Calculated properties

Task: estimate the time-dependent LDA result for AgSrK₃ (space group Cmcm).
Answer: main EELS peak energy (TDDFT) 4 eV

Q: What does GGA-PBE give for AuPd₃Th₃ (space group R3̄)?
A: The formation energy per atom is -0.76 eV/atom.

Task: estimate the r²SCAN result for Pt₂Ac (space group Fd3̄m).
Answer: crystal density 16.19 g/cm3, energy relative to the most stable decomposition products 45 meV per atom, cohesive energy per atom 6.04 eV/atom and DOS at the Fermi level 0.24 per eV per atom

Q: What does r²SCAN+rVV10 give for LaI₅ (space group P2₁/m)?
A: The hole effective mass in the heaviest direction is 3.65 m₀, the splitting between the top two valence bands at the VBM is 0.41 eV, the closest approach in energy of the next band to the lowest conduction band in the vicinity of the CBM is 1.11 eV, the minimum splitting between the top two valence bands near the VBM is 0.21 eV, the absolute CBM offset between spin channels is 0.00 eV and the splitting between the spin-up and spin-down valence band maxima is 0.00 eV.

Q: What does r²SCAN give for PbCaBa (space group P4/nmm)?
A: The formation energy per atom is -0.78 eV/atom.

Task: estimate the r²SCAN+rVV10 result for InCuSiTe₄ (space group I4̄).
Answer: calculated Eg 1.06 eV

Q: What does r²SCAN give for Cd₇NiLu (space group Cmcm)?
A: The crystal density is 9.26 g/cm3, the energy relative to the most stable decomposition products is 27 meV per atom, the cohesive energy per atom is 1.95 eV/atom and the DOS at the Fermi level is 0.40 per eV per atom.

Q: What does PBEsol, harmonic give for TaH2 (space group P63mc) (element: H)?
A: The PBEsol frequency of the lowest zone-center optical mode (imaginary given as negative) is 121 cm-1, the highest Γ-point phonon frequency without LO-TO splitting (PBEsol) is 1532 cm-1, the min ωph(q) over cell-doubling q (PBEsol, < 0 if imaginary) is 81 cm-1, the most negative imaginary-mode wavenumber calculated with the PBEsol functional (0 if none) is 0 cm-1, the highest phonon frequency calculated with PBEsol is 1560 cm-1 and the ⟨ωph⟩ from PBEsol is 871 cm-1.

Q: What does GGA-PBEsol give for Zr6CuBi2 (space group P-62m)?
A: The magnetic moment is 0.00 μB per atom.

Q: What does r²SCAN+rVV10 give for K₂SbTe₃ (space group P4/nmm)?
A: The cell volume per atom is 37.1 Å³ per atom.

Task: estimate the r²SCAN+rVV10 result for RhCuTe₂ (space group P3̄m1).
Answer: magnetic moment 0.00 μB per atom

Q: What does PBEsol with the coupling to phonons give for ZnIr₂Sc (space group Fm3̄m)?
A: The Sommerfeld coefficient is 6.37 mJ/(mol K²).

Task: estimate the a learned potential, harmonic, on a structure that the potential relaxed and DFT didn't result for CaTlF₃ (space group C2/m).
Answer: lowest Γ-point optical phonon frequency from a machine-learned potential (negative if imaginary) 36 cm-1, highest zone-centre mode wavenumber from an ML force field neglecting LO/TO splitting 380 cm-1, lowest phonon frequency at cell-doubling wavevectors from a machine-learning potential (negative if imaginary) 17 cm-1, wavenumber of the largest imaginary mode from a machine-learned force field (written as negative, 0 if absent) 0 cm-1, maximum phonon frequency (machine-learning potential) 444 cm-1 and ⟨ωph⟩ (ML potential) 203 cm-1

Q: What does r²SCAN give for HfSb₂ (space group I4/mcm)?
A: The crystal density is 9.77 g/cm3 and the DOS at the Fermi level is 0.14 per eV per atom.

Q: What does r²SCAN+rVV10 give for Hg2Ta2O7 (space group Fd-3m)?
A: The magnetic moment is 0.00 μB per atom.

Q: What does r²SCAN+rVV10 give for TiSrCl₆ (space group R3)?
A: The crystal density is 2.70 g/cm3 and the cohesive energy per atom is 4.08 eV/atom.

Q: What does GGA-PBEsol give for Zn₂Ni₃Ca (space group P6/mmm)?
A: The resistivity of a square wire of width 8 nm at 300 K is 9.4 uOhm cm.

Q: What does r²SCAN, of the electrons alone give for In₃CuI₄ (space group I4̄3m)?
A: The birefringence δ is 0.000 and the refractive index (RI) is 2.772.

Task: estimate the r²SCAN result for AuLi₃O₂ (space group Fmmm).
Answer: formation energy per atom -1.50 eV/atom

Task: estimate the G0W0 with spin-orbit coupling result for galena (PbS).
Answer: calculated Eg 0.49 eV
As measured, it has a band gap of 0.41 eV (powder, diffuse reflectance).

Task: estimate the r²SCAN result for SrCN₂ (space group I4/mcm).
Answer: frequency shift per unit pressure of the highest Gamma-point phonon 6.35 cm⁻¹ per GPa, Grüneisen constant of the highest-wavenumber vibration at the Brillouin zone centre 0.23, pressure coefficient of the highest-frequency Raman mode 3.43 cm⁻¹ per GPa, smallest zone-centre mode Grüneisen parameter γi (ω > 50 cm⁻¹) -0.01 and bulk modulus under hydrostatic pressure 72 GPa

Q: What does r²SCAN give for SbOCl (space group C2/m)?
A: The ε_elec from r2SCAN is 4.34.

Task: estimate the r²SCAN+rVV10 result for Cd₂RaAs₂ (space group P3̄m1).
Answer: crystal density 7.05 g/cm3, energy relative to the most stable decomposition products 10 meV per atom and cohesive energy per atom 2.82 eV/atom

Task: estimate the r²SCAN+rVV10 result for Al₂Ga₂Sr (space group I4/mmm).
Answer: flat-surface absorptance averaged over the solar spectrum 42 % and quasi-static Q_LSPR (−ε1/ε2) at 300 nm 0.91